Task: estimate the r²SCAN result for substitutional Be on the Sn site in Cu3Au-type Pt3Sn (1/8 substitution).
Answer: lattice parameter a 4.001 Å, doped-site bond distance d_avg, averaged over the 12 nearest neighbours 2.759 Å and relative change in mean atomic volume -1.798 %

Q: What does r²SCAN+rVV10 give for substitutional Sb on the Ta site (next to 3 Se and 3 Te) in Se3 Ta1 Te1 W1 (P3m1) (1/8 substitution)?
A: The lattice parameter a is 3.438 Å, the cell length c is 26.71 Å, the doped-site bond distance d_avg, averaged over the 6 nearest neighbours is 2.866 Å and the relative change in mean atomic volume is 0.851 %.

Task: estimate the r²SCAN result for Al4 As7 Ga3 (R3).
Answer: lattice parameter a 10.61 Å and cell length c 9.826 Å

Task: estimate the HSE result for wolframite InTaO4 (P2/c).
Answer: lattice parameter a 4.840 Å, b lattice parameter 5.803 Å and cell length c 5.168 Å
In the lab, it shows a = 4.826, b = 5.775, c = 5.155 Å (wolframite, powder XRD, on the paper's own axes).

Q: What does HSE give for YCuOSe (P4/nmm)?
A: The lattice parameter a is 3.875 Å, the cell length c is 8.782 Å, the calculated density is 6.232 g/cm3, the ⟨d_NN⟩ is 2.373 Å and the separation of the closest pair of atoms is 2.229 Å.
Experiment gives it a = 3.879, c = 8.731 Å (tetragonal layered LaCuOS-type, powder XRD).

Q: What does GGA-PBEsol give for As1 Gd1 O1 Zn1 (P4/nmm)?
A: The lattice parameter a is 3.934 Å and the cell length c is 8.782 Å.
In the lab, it shows a = 3.976, c = 8.892 Å (single crystal, single-crystal X-ray diffraction).

Q: What does r²SCAN give for substitutional O on the N site (site 3 of 4) in C1 Hf2 N1 (Pmm2) (1/8 substitution)?
A: The lattice parameter a is 4.573 Å, the b lattice parameter is 4.575 Å, the cell length c is 9.153 Å, the doped-site bond distance d_avg, averaged over the 6 nearest neighbours is 2.364 Å and the relative change in mean atomic volume is 0.086 %.

Q: What does r²SCAN give for substitutional Hg on the In site (site 1 of 2) in Al1 As2 In3 P2 (Amm2) (doped with 16.7% mercury)?
A: The lattice parameter a is 4.106 Å, the b lattice parameter is 8.355 Å, the cell length c is 11.89 Å, the doped-site bond distance d_avg, averaged over the 4 nearest neighbours is 2.587 Å and the relative change in mean atomic volume is -0.437 %.

Q: What does r²SCAN give for spinel ZnGa2O4 (Fd-3m)?
A: The lattice parameter a is 8.348 Å.
When it is measured, a = 8.338 Å (Rietveld refinement of powder diffraction).

Task: estimate the r²SCAN result for Ca substituting for Sn in alpha-Sn (Fd-3m) (1 in 32).
Answer: lattice parameter a 6.611 Å, doped-site bond distance d_avg, averaged over the 4 nearest neighbours 3.051 Å and relative change in mean atomic volume 1.997 %

Q: What does r²SCAN give for substitutional Ba on the K site in C1 K2 N2 (C2/m) (1/14 substitution)?
A: The lattice parameter a is 5.838 Å, the b lattice parameter is 5.756 Å, the cell length c is 5.857 Å, the doped-site bond distance d_avg, averaged over the 10 nearest neighbours is 3.017 Å and the relative change in mean atomic volume is 3.802 %.

Q: What does GGA-PBEsol give for substitutional Zn on the As site in As2 Mn1 Y6 (P31m) (1/6 substitution)?
A: The lattice parameter a is 7.726 Å, the cell length c is 4.206 Å, the doped-site bond distance d_avg, averaged over the 9 nearest neighbours is 3.085 Å and the relative change in mean atomic volume is 0.687 %.

Task: estimate the r²SCAN result for substitutional In on the Zn site (site 2 of 2) in Bi1 O6 Sc1 Zn2 (R3) (1/8 substitution).
Answer: lattice parameter a 5.363 Å, cell length c 14.35 Å, doped-site bond distance d_avg, averaged over the 3 nearest neighbours 2.101 Å and relative change in mean atomic volume 2.166 %

Task: estimate the r²SCAN result for Ni6AgIn4Bi (Imm2).
Answer: lattice parameter a 5.223 Å, b lattice parameter 8.771 Å and cell length c 8.972 Å

Q: What does r²SCAN give for substitutional Ti on the Zr site in Co1 Si1 Zr1 (Pnma) (1/8 substitution)?
A: The lattice parameter a is 6.418 Å, the b lattice parameter is 3.828 Å, the cell length c is 7.040 Å, the doped-site bond distance d_avg, averaged over the 16 nearest neighbours is 2.949 Å and the relative change in mean atomic volume is -1.494 %.

Q: What does r²SCAN give for Al2 As1 In2 P3 (P3m1)?
A: The lattice parameter a is 4.049 Å and the cell length c is 13.34 Å.

Task: estimate the r²SCAN+D3(BJ) result for substitutional Sb on the Se site in 2H-NbSe2 (1/36 substitution).
Answer: lattice parameter a 3.462 Å, cell length c 12.88 Å, doped-site bond distance d_avg, averaged over the 3 nearest neighbours 2.832 Å and relative change in mean atomic volume -0.258 %

Task: estimate the r²SCAN result for substitutional S on the O site in Lu1 O2 Sc1 (R-3m) (doped with 12.5% sulfur).
Answer: lattice parameter a 3.514 Å, cell length c 19.04 Å, doped-site bond distance d_avg, averaged over the 4 nearest neighbours 2.444 Å and relative change in mean atomic volume 6.995 %

Q: What does r²SCAN give for Ag substituting for Mg (site 4 of 7) in Mg14YSn (Amm2) (1 in 42)?
A: The lattice parameter a is 10.35 Å, the b lattice parameter is 6.275 Å, the cell length c is 11.36 Å, the doped-site bond distance d_avg, averaged over the 12 nearest neighbours is 3.135 Å and the relative change in mean atomic volume is -0.965 %.

Q: What does r²SCAN give for substitutional In on the Zn site (site 4 of 6) in S2 Se1 Zn3 (Pm) (1/12 substitution)?
A: The lattice parameter a is 6.746 Å, the b lattice parameter is 3.936 Å, the cell length c is 9.646 Å, the doped-site bond distance d_avg, averaged over the 4 nearest neighbours is 2.614 Å and the relative change in mean atomic volume is 3.707 %.

Q: What does r²SCAN give for Ge1 La4 Te3 (Cmmm)?
A: The lattice parameter a is 9.182 Å, the b lattice parameter is 12.92 Å and the cell length c is 4.539 Å.

Task: estimate the GGA-PBEsol result for substitutional Fe on the Co site (next to 9 Co and 3 Ni) in Co3 Ni1 (P-6m2) (doped with 3.7% iron).
Answer: lattice parameter a 2.455 Å, cell length c 7.960 Å, doped-site bond distance d_avg, averaged over the 12 nearest neighbours 2.459 Å and relative change in mean atomic volume 0.301 %

Q: What does r²SCAN give for substitutional Br on the O site in karelianite (V2O3) (1/24 substitution)?
A: The lattice parameter a is 5.039 Å, the cell length c is 14.14 Å, the doped-site bond distance d_avg, averaged over the 4 nearest neighbours is 2.372 Å and the relative change in mean atomic volume is 4.244 %.

Task: estimate the HSE result for Hf2 N2 O1 (I4/mmm).
Answer: lattice parameter a 3.990 Å, cell length c 10.88 Å, calculated density 7.692 g/cm3, ⟨d_NN⟩ 2.022 Å and Hf–neighbour distance averaged over the 5 closest atoms 2.101 Å